Calculated properties

With DFT-r2SCAN, we obtain for BaTe₂O₅ (space group P2/c) a computed Eg of 3.3 eV.
Calculations on ordered SnTe₀.₅Se₀.₅ (space group R3m) with r²SCAN+rVV10 yield an enthalpy of formation of -0.3 eV/atom.
Calculations on tetragonal Ni₂BaAs₂ with DFT-r2SCAN yield a magnetic moment of 0.0 μB per atom.
With r²SCAN+D4, we obtain for bismuth sulfide (space group R3̄m) an interlayer sliding barrier of 1.68 meV/Å^2 and an energy barrier for interlayer sliding at the more resistant gap if two exist of 1.68 meV/Å^2.
Calculations on Ti₃Te₂ (titanium telluride) (space group I4/mmm) with r²SCAN+D4 yield an enthalpy of formation of -0.6 eV/atom.
With r²SCAN+rVV10, we obtain for La₃Si₃F₂ (space group Cmcm) a current spin polarization (I_maj − I_min)/(I_maj + I_min) of 14 %, a vF (rms) of 3.33 10⁵ m/s, a smallest principal plasma frequency of 0.50 eV, a ρ × λ of 48.9 10⁻¹⁶ Ω m², a best-axis ρλ product of 27.4 10⁻¹⁶ Ω m² and a worst-axis ρλ product of 538.1 10⁻¹⁶ Ω m².
With linear response in PBEsol, we obtain for the Ta-Pt compound TaPt₂ (space group Immm) an electron-phonon coupling constant λ of 0.40.
With DFT-HSE06, we obtain for Lu2O2IBr (space group P4/nmm) a computed minimum vertical gap between the valence and conduction bands of 4.55 eV.
Calculations on monoclinic rubidium dihydrogen phosphate (space group P2₁/m) with r²SCAN+rVV10 yield a computed minimum vertical gap between the valence and conduction bands of 6.16 eV.
Calculations on InSnBr₃ (indium tin bromide) (space group R3c) with r²SCAN, of the electrons alone, at long wavelengths yield a n_max − n_min of 0.006 and a refractive index n of 2.290.
Calculations on potassium selenocyanate (space group P2₁/c) with r²SCAN+rVV10 yield a static dielectric constant of 5.
Calculations on Na₂PbSnF₆ (sodium lead tin fluoride) (space group R3) with DFT-PBEsol yield an enthalpy of formation of -2.4 eV/atom.
Calculations on CsGaS2-mC16 (space group C2/c) with DFT-r2SCAN yield a V/N of 32 Å³ per atom. In the lab, CsGaS2 (C2/c) shows a volume of 30.83 Å³/atom (diffraction).
Calculations on ordered Hf₀.₅Zr₀.₅O₂ (space group P2₁/c) with DFT-r2SCAN yield a calculated density of 7.27 g/cm³, a formation energy with respect to competing phases of 52 meV per atom and an atomization energy per atom of 7.62 eV/atom.
Calculations on HgZnGeS4 (space group I-4) with DFT-r2SCAN yield a computed Kane energy at the minimum direct band gap of 5.90 eV.
With DFT-r2SCAN, we obtain for the Li-Ba-Cu compound Li₅BaCu₄ (space group P6mm) a computed Eg of 0.0 eV.
Calculations on the Lu-Cu-Al compound LuCuAl (space group P6̄2m) with DFT-r2SCAN yield a total solar absorptance of a smooth, flat surface of 40 %, a Q_LSP (−ε′/ε″) at 532 nm of 0.05, a reflectance R at λ = 532 nm of 53 % and a T_vis (daylight, 10 nm thick film) of 25 %.
With PBE with independent particles and HSE06's gap, we obtain for Sr₂NbN₃ (strontium niobium nitride) (space group Cmc2₁) (gap: HSE06, wavelength: 589, thickness: 500) an IPA optical dielectric constant of 5.45.
Calculations on the Y-Pd-Al compound YPd₂Al (space group Fm3̄m) with DFT-r2SCAN yield a magnetic moment of 0.0 μB per atom.
Calculations on InGaO₃ (indium gallium oxide) (space group R3c) with DFT-r2SCAN yield a calculated density of 7.03 g/cm³, a formation energy with respect to competing phases of 45 meV per atom and an atomization energy per atom of 4.68 eV/atom.
Calculations on NiP₈ (nickel phosphide) (space group C2/m) with DFT-r2SCAN yield a V/N of 18 Å³ per atom.
Calculations on Ti₃SnC (titanium tin carbide) (space group Pm3̄m) with r²SCAN+rVV10 yield a V/N of 15 Å³ per atom.
Calculations on SnBaTeS (space group P4mm) with r²SCAN+rVV10 yield a V/N of 34 Å³ per atom.
Calculations on PtSnSe (platinum tin selenide) (space group Pmn2₁) with r²SCAN+rVV10 yield a calculated density of 10.08 g/cm³, a formation energy with respect to competing phases of 25 meV per atom, an atomization energy per atom of 4.68 eV/atom and a density of states at the Fermi energy of 0.06 per eV per atom.